NbRuCoAg (Pmmm) by GGA-PBEsol → magnetic moment 0.19 μB/atom
PbSi3CGe3 (Cm) by PET-MAD-S 1.6 (machine-learned potential) → G_VRH 51.66 GPa, Young's modulus E in the Hill approximation 129.1 GPa
Ru11Ir (Pmm2) by r²SCAN → cell volume per atom 13.5 Å3/atom
HfZr4N5 (R-3m), ε_biax = +2% in the (0001) plane, all other strains zero by PET-OMat-S (machine-learned potential) → ΔE vs. the undeformed cell 15.70 meV atom⁻¹, average in-plane stress (tensile positive) 10.09 GPa
LaMnO3 (Pnma), biaxial ε∥ = -1.6%, (001) plane by GGA-PBEsol → cell volume per atom 11.5 Å3/atom [experiment: unstrained LaMnO3 (Pnma): volume 12.24 Å³/atom (diffraction)]
Al3PAsSb (P3m1) by PBE0@PBE → calculated Eg 1.86 eV
Cd4Mn2Se3Te3 (Pm) by GGA-PBE → cell volume per atom 31.5 Å3/atom
NiPt (R-3m), moments aligned ferromagnetically by GGA-PBE (remark: doubtful: it includes the strain energy of another functional's geometry) → formation energy per atom 0.02 eV atom⁻¹ [experiment: NiPt (P4/mmm): formation enthalpy -19 kJ/mol (298 K, calorimetry)]
TaNb5C6 (P-6), +2% biaxial strain in the (0001) plane by SevenNet-0 (machine-learned potential) → ΔE vs. the undeformed cell 11.54 meV atom⁻¹, average in-plane stress (tensile positive) 7.413 GPa
HfTiIr2Si4 (Pm), -2% [010] uniaxial strain by rVV10 → mean density of states in a window of roughly ±0.2 eV centred on EF 0.564 states/eV per atom, ΔE vs. the undeformed cell 2.281 meV atom⁻¹, tension-positive uniaxial stress -2.367 GPa
NbWO4 (I-4m2), uniaxial [100] strain of +2.25%, laterally clamped by GGA-PBE → mean density of states in a window of roughly ±0.2 eV centred on EF 0.235 states/eV per atom
Hf2ZrTiS8 (P2/m) by GLLB-SC → harmonic mean of the directional hole effective masses 0.643 m0